Simulation summary

| Formula | Symmetry | Case | Theory | Remark | Result | observed |
|---|---|---|---|---|---|---|
| ordered Cd₀.₂₅Zn₀.₇₅S₀.₈₇₅Se₀.₁₂₅ | #156 | biaxial ε∥ = -0.8%, (0001) plane | GGA-PBEsol | - | E(ε) − E(0) 1.337 meV/atom | - |
| ordered Sn₀.₅Ge₀.₅Te | #26 | - | MS2 | doubtful: it includes the strain energy of another functional's geometry | formation energy from the elements -0.1 eV per atom | - |
| Pb₅HgSe₅Te | #156 | - | GGA-PBEsol | - | average DOS within approximately ±0.4 eV of the Fermi level 0.077 states/eV per atom | - |
| ordered Ge₀.₂₅Si₀.₇₅ | #156 | (0001)-plane biaxial strain: +3%, cell clamped out of plane | DFT-LDA | - | E(ε) − E(0) 24.86 meV/atom; average in-plane stress (tensile positive) 6.121 GPa | - |
| Be₁₂Hf | #139 | - | PET-OMat-S (machine-learned potential) | - | mean atomic volume 9 Å^3/atom | - |
| BaPb₂Sn₃O₉ | #123 | uniaxial [110] strain of +1.5% | SevenNet-l3i5 (machine-learned potential) | - | mean atomic volume 14 Å^3/atom | - |
| Co₂Ni₃Si₁₀ | #139 | biaxial ε∥ = -2.25%, (001) plane | GGA-PBEsol | - | average DOS within approximately ±0.4 eV of the Fermi level 0.171 states/eV per atom; E(ε) − E(0) 9.699 meV/atom; average in-plane stress (tensile positive) -5.643 GPa | - |
| ordered Ba₀.₅Sr₀.₅ZrO₃ | #123 | - | GGA-PBEsol | - | mean atomic volume 14 Å^3/atom | - |
| InPtAgGa | F-43m | - | optB88-vdW | - | Fermi-surface average of vF 9.104 10⁵ m/s | - |
| NaCuO | #139 | - | MACE-MPA-0+D3(BJ) (machine-learned potential) | - | formation energy from the elements -1.1 eV per atom | - |
| tetragonal K₂SnCl₆ | #128 | uniaxial [001] strain of -3% | r2SCAN meta-GGA | - | lattice parameter a 7.055 Å; unit cell dimension c 10.01 Å; ρ 2.729 g/cm3; average nearest-neighbor distance 2.629 Å; shortest Sn–X distance (X in the first shell) 2.441 Å; longest Sn–X distance (X = first-shell neighbor) 2.446 Å | unstrained K2SnCl6 (P4/mnc): a = 7.058, c = 9.978 Å (diffraction); unstrained K2SnCl6 (cubic, Fm-3m): density 2.71 g/cm³ |
| ordered In₀.₂₅Ga₀.₇₅S | #156 | - | PET-OMat-S+D3(BJ) (machine-learned potential) | - | mean atomic volume 23 Å^3/atom | - |
| SnGe | P63mc | - | GFN1-xTB (tight binding) | - | G_Hill 23.19 GPa; Young's modulus E in the Hill approximation 62.19 GPa; energy difference ΔE with respect to the C2/m phase 270.7 meV/atom | - |
| ordered Ge₁.₅Si₁.₅N₄ | #5 | -4.5% strain along the [001] axis, no transverse cell relaxation | GGA-PBEsol | - | electron effective mass m* 0.54 m₀ | - |
| TlAlPAs | #156 | - | MACE-MPA-0 (machine-learned potential) | - | G_Hill 23.01 GPa; Young's modulus E in the Hill approximation 61.65 GPa; stiffness matrix element C11 98.72 GPa; stiffness matrix element C12 50.19 GPa; stiffness matrix element C13 42.79 GPa; stiffness matrix element C33 106.9 GPa | - |
| Hf4Co7Ge6 | Im-3m | - | DFT-LDA | - | ρ 11.48 g/cm3; average nearest-neighbor distance 2.458 Å; lattice parameter a 7.675 Å; ⟨d⟩ from the Hf site to its 12 NNs 2.738 Å | - |